Simulation summary

Compound; Space group; Case; Theory; Mean atomic volume [Å3/atom]; experimental value
Sr16ZrSi7O32; P1; no spin; r2SCAN0; 14; -
Ta2TeSe2; P2_1/m; -; r2SCAN+rVV10; 22; -
Mn5Al; Cmmm; -; DFT-r2SCAN; 14; -
L12 NdPt3; -; -; DFT-r2SCAN; 18; volume 16.72 Å³/atom (diffraction)
TlMgF3; Pm-3m; -; r2SCAN+rVV10; 13; -
MnGe2Te4; R-3m; -; r2SCAN+rVV10; 27; -
Na2Si2H; C2/c; -; DFT-r2SCAN; 19; -
KNa2CrO4; I-42m; -; r2SCAN+U; 15; -
Rb2SnSb2Se6; P-3; -; DFT-r2SCAN; 33; -
Ba5Bi5O13; C2; -; DFT-r2SCAN; 18; -
ordered Cd0.8Zn0.2Se; R3m; -; DFT-HSE06; 28; -
ordered Mg0.5Hg0.25Zn0.25Se; I-42m; -; DFT-r2SCAN; 26; -
ZnIn2O4; P4122; -; DFT-r2SCAN; 13; -
CsBiMgSe3; P21/m; -; r2SCAN+rVV10; 34; -
VNi4Pt4; I4/mmm; -; DFT-r2SCAN; 13; -
CePd2Ga3; P6/mmm; -; DFT-r2SCAN; 18; volume 17.88 Å³/atom (diffraction)
ordered NiSn0.875Si0.125B2O6; R-3; -; r2SCAN+U; 9; -
Sr2PtGa; R3m; -; r2SCAN+rVV10; 33; -
Cu16CdSnB14Se32; I-4; no spin; r2SCANh; 18; -
ordered BaZn2Sn0.5Si1.5; P4mm; -; DFT-r2SCAN; 22; -
Y2NiZn; Fm-3m; -; DFT-r2SCAN; 21; -
AgMg7V8O16; P-1; -; DFT-r2SCAN; 10; -
ordered Mg1.875Zn0.125TaN3; P1; -; r2SCANh; 13; -
Li4Cu3Mn3Sn2O16; Cm; -; DFT-r2SCAN; 10; -